DFT results

| Compound | Symmetry | Case | Method | Remark | Result | measured |
|---|---|---|---|---|---|---|
| diamond-cubic Ge | Fd-3m | P substituting for Ge, 1 in 54 | r2SCAN+rVV10 | doubtful: it includes the strain energy of another functional's geometry | substitutional energy 0.40 eV | - |
| NaBiS2 | R-3m | (11-20) surface, 4.1 Å film | revPBE+D3(BJ) | doubtful: it includes the strain energy of another functional's geometry | E_surf 0.57 J m-2 | - |
| ordered In₀.₆Al₀.₄P₀.₂As₀.₈ (010) surface | Cm | 6.3 Å thin film | HSE03 | - | E_vac − E_CBM 4.51 eV | - |
| InAlTe₃ | Cm | 2D sheet, 2-layer-thick film | PBEsol+D3 | - | N(E) within ~0.2 eV of EF 0.158 states/eV per atom | - |
| ordered Ge₀.₅Si₀.₅O₂ | I4̄ | - | r²SCAN | - | heat of formation -2.40 eV atom⁻¹ | - |
| Co2Pd | P-3m1 | (11-20) surface, 3.9 Å film | GGA-PBE | - | net magnetic moment μ 1.41 μB/atom | - |
| SbAs₃ | R3̄m | - | r²SCAN | doubtful: it includes the strain energy of another functional's geometry | alloy formation energy referenced to the R3̄m phases of antimony and arsenic 7.908 meV atom⁻¹ | - |
| Ta₂NbGe₆ | C222 | - | MACE-MPA-0 (machine-learned potential) | - | lowest zone-center optical phonon frequency (negative if imaginary) 103.7 cm-1 | - |
| MgCdCl4 | C2/m | sheet, 2 layers | WC | - | IP 7.86 eV | - |
| In₅AlN₆ | Cm | mercury atom occupying an indium lattice site (site 4 of 5), 1 out of 15 | SevenNet-0 (machine-learned potential) | - | substitutional energy 2.58 eV | - |
| Nb₃SeS₅ | Cm | - | rev-vdW-DF2 | doubtful | N(E) within ~0.4 eV of EF 0.703 states/eV per atom | - |
| ordered In₀.₅Al₀.₅Se | - | 2D sheet | GGA-PBE | doubtful | IP 6.13 eV | - |
| Sn₂GeSSe₅ | - | indium atom occupying a tin lattice site (next to 2 S and 4 Se) in a sheet, with 16.7% indium | revPBE+D3(BJ) | doubtful | cell spin magnetic moment 1 μ_B | - |
| Sb₂Te₃ (antimony tritelluride) | Pnma | 2D sheet, 1L | PBE+D3(BJ) | - | E_vac − E_CBM 4.01 eV | - |
| CoPdGe₂ | P2₁ | - | SevenNet-l3i5 (machine-learned potential) | - | atomic volume 14.5 Å^3/atom | - |
| In3AlGa2N6 | P31m | (10-10) surface, 15.2 Å film | GGA-PBE | - | E_vac − E_CBM 4.58 eV | - |
| ordered Ga₀.₅Al₀.₅ | R3̄m | silicon atom occupying an aluminum lattice site, 1 out of 16 | GGA-PBE | doubtful | N(E) within ~0.4 eV of EF 0.392 states/eV per atom | - |
| WSSe | P3̄m1 | - | HSE03 | - | calculated largest eigenvalue gap in the neighborhood of the Fermi level 1.112 eV; calculated ε(lowest unoccupied) − ε(highest occupied) 1.112 eV | WSSe (P3m1): optical gap = 1.89 eV (film, 1 layer, 4 K, reflectance contrast and photoluminescence) |
| hcp technetium (101̄0) surface | P6₃/mmc | 7.1 Å thin film | rev-vdW-DF2 | - | N(E) within ~0.2 eV of EF 1.069 states/eV per atom | - |
| MoP (molybdenum monophosphide) | P3m1 | - | LDA | - | N(E) within ~0.4 eV of EF 0.413 states/eV per atom | - |
| alpha-elemental iron | - | - | GGA-PBEsol | - | a 2.794 Å; ρ_calc 8.503 g/cc; mean distance to the closest neighbouring atom 2.420 Å; minimum atomic pair distance r_min 2.420 Å | a = 2.866 Å (bcc, bulk), density = 7.874 g/cm³ (bcc, 293 K) |
| ordered Mo₀.₇₅W₀.₂₅Si₂ (010) surface | Immm | 3.9 Å thin film | GGA-PBEsol | - | mean distance to the closest neighbouring atom 2.486 Å; film thickness (nucleus to nucleus) 2.458 Å; minimum atomic pair distance r_min 2.432 Å | - |
| Pd4S | P-421c | (100) surface, 5.1 Å film | GGA-PBEsol | - | workfunction 5.14 eV | - |
| CdCl₂ (cadmium dichloride) | R3̄m | 2D sheet, 3-layer-thick film | PET-MAD-S 1.6+D3(BJ) (machine-learned potential) | - | cleaving energy 0.24 J m-2 | - |